Simulation summary

| Crystal | Symmetry | Case | Method | Remark | Cell volume per atom [Å3/atom] | expt. |
|---|---|---|---|---|---|---|
| GeIBr$_2$ | C2/m | under 1 GPa pressure | PET-OMAD-S+D3(BJ) (machine-learned potential) | - | 31.5 | - |
| cesium rubidium gadolinium telluride CsRb$_3$Gd$_4$Te$_8$ | R$\bar{3}$m | - | MACE-MPA-0 (machine-learned potential) | - | 39.7 | - |
| SrAuIn | Pnma | - | DFT (PBEsol) | - | 25.5 | - |
| Pd3Co5 | Pmm2 | - | DFT (PBEsol) | - | 12.1 | - |
| barium magnesium copper phosphide BaMgCu$_2$P$_2$ | P$\bar{3}$m1 | biaxially strained by +3% in the (10$\bar{1}$0) plane | DFT (PBEsol) | - | 18.9 | - |
| RuCo$_2$GeSi$_2$ | Amm2 | -1% [001] uniaxial strain | DFT (PBEsol) | - | 11.6 | - |
| NaAlSiO$_4$ | I$\bar{4}$ | I$\bar{4}$-type order, 33% pairs of dissimilar atoms | r2SCAN meta-GGA | - | 13.4 | NaAlSiO4 (P32): volume = 13.44 Å³/atom (300 K, diffraction) |
| Bi3SbSeTe5 | R3m | - | HSE06+D3 | - | 32.9 | - |
| InB3N3P | Amm2 | at 4 GPa | DFT (PBEsol) | - | 12.9 | - |
| intermetallic Mg$_7$Sn | P$\bar{6}$m2 | - | OFR2 | - | 21.9 | - |
| Ga2ScAl3N4P2 | Cm | +2% biaxial strain in the (001) plane | DFT (PBEsol) | - | 14.6 | - |
| L12 TiIr$_3$ | - | under 4 GPa pressure | r2SCAN meta-GGA | - | 14.1 | TiIr3 (Pm-3m) at ambient pressure: volume = 14.36 Å³/atom (diffraction) |
| Mg$_4$SnS$_3$Te$_2$ | R3m | - | rev-vdW-DF2 | - | 22.3 | - |
| Cs$_2$AlGaC$_4$O$_{12}$ | P$\bar{1}$ | +2% [100] uniaxial strain | DFT (PBEsol) | - | 13.4 | - |
| intermetallic Zr$_4$FeNiBi$_2$ | Pm | - | N12 | - | 20.3 | - |
| B1 CdTe | - | biaxially strained by -1.5% in the (110) plane | MACE-MPA-0 (machine-learned potential) | - | 28.5 | unstrained CdTe (F-43m): volume = 34.01 Å³/atom (diffraction) |
| Cr$_2$Te$_2$BrI | Pmm2 | (010)-layered antiferromagnetic order | r2SCAN+rVV10 | - | 28.5 | - |
| CsSrH3 | Pm-3m | - | DFT (PBEsol) | - | 22.1 | - |
| Ti$_2$Ta$_2$Ru$_2$Co$_3$Ni$_3$ | R3m | - | r2SCAN meta-GGA | - | 13.0 | - |
| Cs3Au2Cl3IBr | I-4m2 | - | HSE06 hybrid DFT | - | 39.0 | - |
| intermetallic Ta$_2$MnPd$_9$ | I4/mmm | +2.4% [100] uniaxial strain | r2SCAN meta-GGA | not the ground state | 15.2 | - |
| Pt3ZrTeSe7 | P3m1 | at 1.5 GPa | r2SCAN+D3(BJ) | - | 21.8 | - |
| C$_6$H$_7$N$_3$OS | P2$_1$/c | under 3 GPa pressure | PET-OMAD-S+D3(BJ) (machine-learned potential) | doubtful: it relaxed to a cell whose proportions differ from the given one's by over 8% | 8.5 | C6H7N3OS (P21/c) at ambient pressure: volume = 9.96 Å³/atom (294 K, diffraction) |
| CaIrPb2 | Cmcm | -2% biaxial strain in the (001) plane | r2SCAN meta-GGA | - | 24.0 | - |